Benchmark for C18H12O14Yb2 (P-1)

Volume: calculated: r2SCAN+rVV10 10.46 Å³/atom | lab: 10.81 Å³/atom (295 K, diffraction)